DFT results

B3 Bi1 Sc4 (P321) | r2SCAN | average volume per atom: 19 Å³ per atom
SrSb2Te4 (P21/m) | r2SCAN | average volume per atom: 38 Å³ per atom
B1 Y4 (Pmmn) | r2SCAN | average volume per atom: 27 Å³ per atom
Mo1 O5 Zn3 (P3) | r2SCAN | average volume per atom: 12 Å³ per atom
Be2 Co1 Ir1 (Fm-3m) | r2SCAN | average volume per atom: 10 Å³ per atom
Cs10 Pb5 Rb2 S4 Sn3 Ti1 (P-1) | r2SCAN+rVV10 | average volume per atom: 43 Å³ per atom
In4 Pt1 (Im-3m) | r2SCAN | average volume per atom: 25 Å³ per atom
Au2SbO3 (C2/m) | r2SCAN+rVV10 | average volume per atom: 15 Å³ per atom
Zr2Si (dizirconium silicide) (P-62m) | r2SCAN | average volume per atom: 20 Å³ per atom; vs measured: Zr2Si (I4/mcm): volume = 19.29 Å³/atom (diffraction)
TaNbC2 (R-3m) | r2SCAN | average volume per atom: 11 Å³ per atom
Ga1 O8 Ta1 Ti2 (Pc) | r2SCANh | average volume per atom: 10 Å³ per atom
ordered Ba0.6Ca0.4O (R-3m) | r2SCAN | average volume per atom: 18 Å³ per atom
C2 In4 Ni1 (P-3), spin-unpolarized | r2SCAN | average volume per atom: 19 Å³ per atom
FeSi3 (Fmmm) | r2SCAN | average volume per atom: 13 Å³ per atom
Fe1 O3 Rh1 (Pna21) | r2SCAN+U | average volume per atom: 10 Å³ per atom
As8 Ca5 (C2/m) | r2SCAN | average volume per atom: 25 Å³ per atom